Computed values

When the point defect $\mathrm{Ge_{Si}}$ (next to 4 Co) in NiCo$_2$Si$_6$ (C2/m) (substituted fraction x = 1/24) is calculated with PBEsol, the lattice constant a is 5.341 Å, the cell parameter along the b axis is 5.335 Å, the cell length c is 8.433 Å, the average distance from the dopant site to its 4 nearest neighbors is 2.351 Å and the ΔV$_{atom}$/V$_{atom}$ is 0.619 %.

When calcite-type InBO3 (R-3c) is calculated with r2SCAN, the lattice constant a is 4.850 Å and the cell length c is 15.51 Å. Measurements on InBO3 (R-3c) find a = 4.818, c = 15.429 Å (X-ray diffraction at ambient conditions).

When N substituting for O in ThO2 (I4/mmm) (under -2% of biaxial strain in the (001) plane, 1 in 16) is calculated with PBEsol, the lattice constant a is 3.854 Å, the cell length c is 5.653 Å, the average distance from the dopant site to its 4 nearest neighbors is 2.394 Å and the ΔV$_{atom}$/V$_{atom}$ is 0.416 %.

When the point defect $\mathrm{As_{Si}}$ (site 8 of 9) in ordered Ge$_{0.1}$Si$_{0.9}$ (R3m) (x_As = 11.1%) is calculated with PBEsol, the lattice constant a is 3.865 Å, the cell length c is 47.35 Å, the average distance from the dopant site to its 4 nearest neighbors is 2.411 Å and the ΔV$_{atom}$/V$_{atom}$ is 0.682 %.

When ScCu2 (I4/mmm) is calculated with PBE, the lattice constant a is 3.309 Å and the cell length c is 8.394 Å.

When TaBiBa$_2$O$_6$ (Pm) is calculated with PBE, the lattice constant a is 4.079 Å, the cell parameter along the b axis is 8.046 Å and the cell length c is 5.571 Å.

When ordered Hf$_{0.5}$Zr$_{0.5}$Se$_2$ (R$\bar{3}$m) is calculated with PBE, the lattice constant a is 5.013 Å, the cell length c is 18.38 Å, the crystal density is 7.291 g/cc, the mean nearest-neighbor separation is 2.687 Å and the separation of the closest pair of atoms is 2.664 Å.

We ran PBEsol on Si substituting for Ga (site 3 of 3) in InGa3P4 (R3m) (under +3% of biaxial strain in the (0001) plane ({111} on the underlying cubic axes), 1 in 12) and found that its lattice constant a is 4.036 Å, its cell length c is 37.67 Å, its average distance from the dopant site to its 4 nearest neighbors is 2.336 Å and its ΔV$_{atom}$/V$_{atom}$ is -0.856 %.

We ran PBEsol on AlInCdO$_4$ (Imma) and found that its lattice constant a is 6.016 Å, its cell parameter along the b axis is 6.358 Å and its cell length c is 8.881 Å.

We ran PBEsol on the point defect $\mathrm{Cl_{S}}$ in ordered CdS$_{0.5}$Se$_{0.5}$ (P4/mmm) (substituted fraction x = 1/8) and found that its lattice constant a is 3.911 Å, its cell length c is 5.546 Å, its average distance from the dopant site to its 6 nearest neighbors is 2.894 Å and its ΔV$_{atom}$/V$_{atom}$ is 1.087 %.

We ran PBEsol on the point defect $\mathrm{Zn_{Al}}$ (site 1 of 3) in ordered Ga$_{0.4}$Al$_{0.6}$As$_{0.8}$Sb$_{0.2}$ (R3m) (substituted fraction x = 1/12) and found that its lattice constant a is 4.057 Å, its cell length c is 50.14 Å, its average distance from the dopant site to its 4 nearest neighbors is 2.443 Å and its ΔV$_{atom}$/V$_{atom}$ is -0.387 %.

When Co3Pt2Cu3 (P-4m2) is calculated with PBEsol, the lattice constant a is 3.642 Å and the cell length c is 7.272 Å.

We ran PBEsol on wurtzite carborundum and found that its lattice constant a is 3.076 Å and its cell length c is 5.048 Å. Experiment gives SiC (P63mc) a = 3.081, c = 5.039 Å (α, wurtzite).

We ran PBE on ZrTiSi4 (Pm) and found that its lattice constant a is 3.623 Å, its cell parameter along the b axis is 3.626 Å, its cell length c is 7.346 Å, its crystal density is 4.464 g/cc, its mean nearest-neighbor separation is 2.543 Å and its average distance d$_{avg}$ from Ti to the 10 nearest atoms is 2.688 Å.

When Ti3SeS2 (Cm) is calculated with PBEsol, the lattice constant a is 8.625 Å, the cell parameter along the b axis is 3.270 Å and the cell length c is 6.526 Å.

When SnAgLiSb$_2$ (P$\bar{4}$m2) is calculated with PBE, the lattice constant a is 4.742 Å, the cell length c is 6.339 Å, the crystal density is 5.558 g/cc, the mean nearest-neighbor separation is 2.836 Å and the average distance d$_{avg}$ from Sb to the 6 nearest atoms is 2.886 Å.

We ran PBEsol on Ag2ZnO4 (I41/amd) and found that its lattice constant a is 5.789 Å and its cell length c is 10.88 Å.

We ran r2SCAN on the point defect $\mathrm{Hf_{Y}}$ in C15 Ir$_2$Y (substituted fraction x = 1/8) and found that its lattice constant a is 7.525 Å, its average distance from the dopant site to its 16 nearest neighbors is 3.117 Å and its ΔV$_{atom}$/V$_{atom}$ is -0.936 %.

We ran PBE on the point defect $\mathrm{Zn_{Si}}$ (next to 2 Si, 4 Ti and 3 Zr) in ordered Zr$_{0.5}$Ti$_{0.5}$Si (P2$_1$/m) (25% Zn-doped, at a (100) biaxial strain of +1% (ordered structure's axes)) and found that its lattice constant a is 5.232 Å, its cell parameter along the b axis is 3.761 Å, its cell length c is 6.879 Å, its average distance from the dopant site to its 9 nearest neighbors is 2.704 Å and its ΔV$_{atom}$/V$_{atom}$ is 1.481 %.

When the point defect $\mathrm{As_{P}}$ (site 4 of 5) in ordered Ga$_{0.8}$Al$_{0.2}$P (Cm) (substituted fraction x = 1/15) is calculated with LDA, the lattice constant a is 6.638 Å, the cell parameter along the b axis is 3.833 Å, the cell length c is 15.79 Å, the average distance from the dopant site to its 4 nearest neighbors is 2.409 Å and the ΔV$_{atom}$/V$_{atom}$ is 0.778 %.

We ran PBE on Ge substituting for As in GaAs (I-4m2) (under +1% of biaxial strain in the (001) plane, 25% Ge) and found that its lattice constant a is 4.119 Å and its average distance from the dopant site to its 4 nearest neighbors is 2.493 Å.

When the point defect $\mathrm{Mg_{Ga}}$ in ordered In$_{1.5}$Ga$_{0.5}$O$_3$ (R3) (substituted fraction x = 1/4) is calculated with PBE, the lattice constant a is 5.463 Å, the cell length c is 14.50 Å, the average distance from the dopant site to its 6 nearest neighbors is 2.130 Å and the ΔV$_{atom}$/V$_{atom}$ is 0.673 %.

When ordered In$_{0.25}$Ga$_{0.25}$Al$_{0.5}$N (Cm) is calculated with r2SCAN, the lattice constant a is 11.88 Å, the cell parameter along the b axis is 3.225 Å, the cell length c is 5.614 Å, the crystal density is 5.149 g/cc, the mean nearest-neighbor separation is 1.926 Å and the conventional-cell β is 118.0 °.

When the point defect $\mathrm{Si_{Al}}$ in B2 ruthenium monoaluminide (Pm$\bar{3}$m) (substituted fraction x = 1/16) is calculated with r2SCAN, the lattice constant a is 2.977 Å, the average distance from the dopant site to its 8 nearest neighbors is 2.527 Å and the ΔV$_{atom}$/V$_{atom}$ is -0.550 %.

We ran PBE on ordered PbCdS$_{0.5}$Se$_{1.5}$ (Pm) and found that its lattice constant a is 7.248 Å, its cell parameter along the b axis is 4.194 Å, its cell length c is 7.254 Å and its conventional-cell β is 109.4 °.

We ran LDA on the point defect $\mathrm{Ti_{In}}$ in ordered In$_{0.5}$GaAl$_{0.5}$O$_3$ (R3) (substituted fraction x = 1/4) and found that its lattice constant a is 5.017 Å, its cell length c is 13.48 Å, its average distance from the dopant site to its 6 nearest neighbors is 2.045 Å and its ΔV$_{atom}$/V$_{atom}$ is -0.819 %.

When the point defect $\mathrm{Si_{B}}$ in c-boron nitride (substituted fraction x = 1/27) is calculated with PBE, the lattice constant a is 3.653 Å, the average distance from the dopant site to its 4 nearest neighbors is 1.700 Å and the ΔV$_{atom}$/V$_{atom}$ is 2.304 %.

We ran PBEsol on the point defect $\mathrm{Sn_{Sc}}$ in h-scandium(III) nitride (P6$_3$/mmc) (substituted fraction x = 1/16) and found that its lattice constant a is 3.692 Å, its cell length c is 4.464 Å, its average distance from the dopant site to its 5 nearest neighbors is 2.174 Å and its ΔV$_{atom}$/V$_{atom}$ is 0.300 %.

When Sb substituting for Sn in Cu2ZnSnS4 (I-4) (1 in 4) is calculated with PBEsol, the lattice constant a is 5.393 Å, the cell length c is 10.77 Å, the average distance from the dopant site to its 4 nearest neighbors is 2.542 Å and the ΔV$_{atom}$/V$_{atom}$ is 0.699 %.

When ordered Ga$_{0.5}$Al$_{0.5}$P$_{0.5}$Sb$_{0.5}$ (P3m1) is calculated with PBEsol, the lattice constant a is 4.087 Å, the cell length c is 6.778 Å, the crystal density is 4.224 g/cc, the mean nearest-neighbor separation is 2.450 Å and the separation of the closest pair of atoms is 2.375 Å.

When the point defect $\mathrm{P_{S}}$ in ordered InSe$_{0.5}$S$_{0.5}$ (P6$_3$mc) (substituted fraction x = 1/8) is calculated with r2SCAN+D3(BJ), the lattice constant a is 3.971 Å, the cell length c is 16.49 Å, the average distance from the dopant site to its 3 nearest neighbors is 2.508 Å and the ΔV$_{atom}$/V$_{atom}$ is -0.067 %.

When rhombohedral silver bismuth diselenide is calculated with PBEsol, the lattice constant a is 4.132 Å, the cell length c is 19.29 Å, the crystal density is 8.294 g/cc, the mean nearest-neighbor separation is 2.843 Å and the average distance d$_{avg}$ from Se to the 6 nearest atoms is 2.878 Å. Experiment gives it a = 4.165, c = 19.793 Å (diffraction). Experiment gives AgBiSe2 (room-temperature phase, hexagonal, P-3m1) a density of 7.94 g/cm³ (298 K, X-ray).